Calculated properties

Within LDA, a (11-20)-oriented surface of KYF4 (R-3m, No. 166) (10.1 Å film) is found to have an electron affinity χ of 1.40 eV.
A (11-20)-oriented surface of LiCuClBr (P3m1, No. 156) (3.9 Å film) was studied in HSE06, where its electron affinity χ equals 2.14 eV.
A (110)-oriented surface of B1 PbTe (4.6 Å film) was studied in GGA-PBEsol, where its electron affinity χ equals 3.66 eV. When PbTe (Fm-3m) is measured, the electron affinity is 4.6 eV (photoemission).
Within LDA, a (11-20) film of InGaNAs (about 7 Å thick (on the ordered crystal's own axes)) is found to have an electron affinity χ of 4.53 eV.